Computed values

Experiment gives GeSe (Pnma) a band gap of 1.0 eV (single crystal, optical absorption).
Task: estimate the HSE06@PBE result for α-GeSe (#62).
Answer: theoretical band gap 1.11 eV

Task: estimate the hybrid DFT (HSE06) result for Sn2SeTe (#12) (remark: doubtful: the step to a band edge, which was taken from another method's bands, may not hold here).
Answer: theoretical band gap 0.00 eV

Q: What does PW91 give for a (111) slab of AuCu3 (~11 Å thick)?
A: The theoretical band gap is 0.00 eV.

Q: What does HSE06+D3(BJ) give for the (11-20) surface of Li4AuCuSb2 (R3m) (11.3 Å film)?
A: The theoretical band gap is 0.42 eV.

In experiments on bulk Ag2F (P-3m1), the band gap is 0 eV (a metal, no gap).
Q: What does DFT (PBE) give for the (10-10) surface of Ag2F (P-3m1) (7.5 Å film)?
A: The theoretical band gap is 0.00 eV.

Q: What does HSE03 give for the CdHgSSe (11-20) surface (#160) (d_slab = 4.2 Å)?
A: The theoretical band gap is 2.20 eV.

Task: estimate the DFT (PBEsol) result for the (010) surface of SrCaCd4Sb4 (C2/m) (4.7 Å film).
Answer: theoretical band gap 1.31 eV

Measurements on BN (hexagonal, P63/mmc) find a band gap of 5.9 eV (monolayer, 298 K, approximate value).
Q: What does HSE06@PBE give for a 2D sheet of BN (#42) (2 monolayers)?
A: The theoretical band gap is 5.45 eV.

Measurements on bulk Ni3Sn (P63/mmc) find a band gap of 0 eV (metallic, no gap).
Task: estimate the RPBE result for the (0001) surface of Ni3Sn (P63/mmc) (6.3 Å film).
Answer: theoretical band gap 0.00 eV

Task: estimate the HSE06@PBE result for Al2GaPAs2 (#1).
Answer: theoretical band gap 2.05 eV

Task: estimate the DFT (PBEsol) result for the Lu2AlGaB8 (010) surface (#38) (d_slab = 9.2 Å).
Answer: theoretical band gap 0.00 eV

Q: What does DFT (PBEsol) give for the GaAlSe3 (010) surface (#9) (d_slab = 10.3 Å)?
A: The theoretical band gap is 1.66 eV.

Q: What does DFT (PBEsol) give for the Ga2InAsSb2 (11-20) surface (#156) (d_slab = 4.3 Å)?
A: The theoretical band gap is 1.16 eV.

Task: estimate the DFT-LDA result for a 2D sheet of GeSb2Se2Te2 (#160) (layer number N = 1).
Answer: theoretical band gap 0.15 eV

Q: What does hybrid DFT (HSE06) give for Bi4Sb4Te5Se7 (#10) (remark: doubtful: the step to a band edge, which was taken from another method's bands, may not hold here)?
A: The theoretical band gap is 0.00 eV.

Q: What does DFT (PBEsol) give for CrMnB8 (#12)?
A: The theoretical band gap is 0.00 eV.

Experimentally, bulk Ga2O3 (α, corundum, R-3c) has a band gap of 5.1 eV.
Q: What does DFT (PBE) give for the corundum-type Ga2O3 (0001) surface (d_slab = 9.0 Å)?
A: The theoretical band gap is 2.89 eV.

Q: What does hybrid DFT (HSE06) give for SnSiO4 (#141)?
A: The theoretical band gap is 3.72 eV.

As measured, TlGaTe2 (I4/mcm) has a band gap of 1.2 eV (indirect).
Q: What does PW91 give for TlGaTe2 (#140)?
A: The theoretical band gap is 0.15 eV.

In experiments on AlN (P63mc), the band gap is 6.2 eV (wurtzite, 298 K).
Task: estimate the PBE0@PBE result for AlN.
Answer: theoretical band gap 6.18 eV

Task: estimate the DFT (PBE) result for Ba2Sn2HfZr3O12 (#8).
Answer: theoretical band gap 3.05 eV

Measurements on Ga0.5In0.5Sb (alloy, F-43m) find a band gap of 0.43 eV.
Q: What does DFT (PBE) give for GaInSb2 (#156)?
A: The theoretical band gap is 0.00 eV.

Task: estimate the DFT (PBE) result for Al6P3SbAs2 (#5).
Answer: theoretical band gap 1.01 eV

Task: estimate the PBE+D3(BJ) result for AuCuSn2 (#44).
Answer: theoretical band gap 0.00 eV